Calculated properties

With r²SCAN+U, we obtain for CsFeTiO4 (I-4) a ΔHf of -2.44 eV atom⁻¹. Calculations on Eu2GeSe4 (P21) with r²SCAN yield a ΔHf of -1.46 eV atom⁻¹. Calculations on Fe₄Ca₄O₁₁ (P1, no. 1) with r²SCAN yield a net magnetization of 0.42 Bohr magnetons per atom. With r²SCAN+U, we obtain for TcTiMn₂O₆ (P-1, no. 2) a cell volume per atom of 11.1 Å³ per atom. With PBE, we obtain for Fe₃Nb₇B₈ (P6/mmm, no. 191) a ρ of 7.56 g/cm^3, an energy relative to competing phases of 9 meV per atom, a cohesive energy of 6.99 eV atom⁻¹ and a total DOS at the Fermi energy of 0.34 per eV per atom. Calculations on CoNS (Pca2₁, no. 29) with HSE06 yield a calculated smallest direct band-gap energy Eg,dir of 2.69 eV. With r²SCAN, we obtain for RbOCN (Ama2) an ε_elec from r2SCAN of 2.34. Calculations on NbIr3B2 (P6/mmm) with PBE yield a ρ of 14.95 g/cm^3, a cohesive energy of 7.18 eV atom⁻¹ and a total DOS at the Fermi energy of 0.62 per eV per atom. Calculations on L12 TiCo3 (Pm-3m) (no spin) with r²SCAN yield a rigidity modulus of 127 GPa and a modulus of elasticity of 323 GPa. Calculations on Ag₂TeS₄ (C2, no. 5) with PBE yield a cell volume per atom of 31.2 Å³ per atom. Calculations on VTiCr₂O₈ (Imm2, no. 44) with r²SCAN+U yield a net magnetization of 0.42 Bohr magnetons per atom. With HSE06, we obtain for Lu2NCl3 (P21/m) a calculated band gap of 4.46 eV. With r²SCANh, we obtain for CuLi₅Se₃ (Imm2, no. 44) a net magnetization of 0.00 Bohr magnetons per atom. With r²SCAN, we obtain for Gd₅KS₆ (C2/m, no. 12) a bulk modulus B0 of 80 GPa. With r²SCAN, we obtain for CuRh₅Mn₂Sb₂ (R3m, no. 160) a ρ of 10.41 g/cm^3, a cohesive energy of 4.68 eV atom⁻¹ and a total DOS at the Fermi energy of 0.39 per eV per atom. With PBE, we obtain for sodium cyanate (P2₁/c, no. 14) a cell volume per atom of 14.7 Å³ per atom. Calculations on HgSi₂S₅ (I-4, no. 82) with PBE yield a net magnetization of 0.00 Bohr magnetons per atom. Calculations on KNbCl6 (P312) with HSE06 yield a calculated smallest direct band-gap energy Eg,dir of 3.53 eV. Calculations on actinium oxyfluoride (P4/nmm, no. 129) with r²SCAN yield a calculated band gap of 4.48 eV. Calculations on NiK₅OTe₂ (P2₁, no. 4) with a learned potential, on a structure that the potential relaxed and DFT didn't yield a volume of the MLFF-optimized structure without DFT optimization of 33.25 Å³ per atom, an E_f (MLIP energy and geometry, not DFT-relaxed) of -1.127 eV atom⁻¹ and an energy relative to competing phases from a machine-learning potential, on a geometry optimized with the potential but not with DFT of 36 meV per atom. When RuLaSi (P4/nmm) is measured, the volume is 20.92 Å³/atom (diffraction). Calculations on RuLaSi (P4/nmm, no. 129) with rev-vdW-DF2 yield a cell volume per atom of 21.1 Å³ per atom. With r²SCAN+rVV10, we obtain for K₅As₂O₄N₉ (P1, no. 1) a ρ of 2.51 g/cm^3, an energy relative to competing phases of 127 meV per atom and a cohesive energy of 4.04 eV atom⁻¹. With PBE, we obtain for Ir₃Ge₄Si₃ (Im-3m, no. 229) a cell volume per atom of 16.2 Å³ per atom. Calculations on Cr₄OS₅ (C2, no. 5) with r²SCAN yield a cell volume per atom of 15.5 Å³ per atom.